PBEsol gives MgTe [P42/mnm] a calculated minimum vertical band gap of 2.341 eV. In the lab, MgTe (F-43m) shows a band gap of 3.6 eV.

LDA gives C10Cl8 (octachloronaphthalene) [P2_1/c] a calculated minimum vertical band gap of 2.091 eV.

evGW0@r2SCAN gives InAl3BAs5 [Cm] a calculated minimum vertical band gap of 1.614 eV.

vdW-DF-cx predicts that ordered In0.8Al0.1Ga0.1P0.6Sb0.4 [C2] (shear strain of +4.5% between the [100] and [010] directions) (remark: doubtful: the gap is so narrow that the bands may be crossed or inverted) has a calculated minimum vertical band gap of 0.072 eV.

PBEsol gives NaGaPH [P63mc] a calculated minimum vertical band gap of 2.149 eV.

DSH gives hexagonal cadmium telluride (shear strain of +1.2% between the [11-20] and [1-100] directions) a calculated minimum vertical band gap of 1.672 eV. When CdTe (P63mc) is measured, the band gap is 1.47 eV (film, UV-Vis absorption).

HSEsol gives In2Al4Sb3As3 [P3m1] (in the Ga2Al4Sb3As3 lattice) a calculated minimum vertical band gap of 0.383 eV.

HSE06+D3 gives As2SO2 [C2] ((001) biaxial strain, ε = +4.5%) a calculated minimum vertical band gap of 3.839 eV, a harmonic average of the effective mass of holes over crystal directions of 1.175 m₀, an energy relative to the unstrained structure of 16.41 meV per atom and a mean biaxial stress (tension positive) of 2.683 GPa.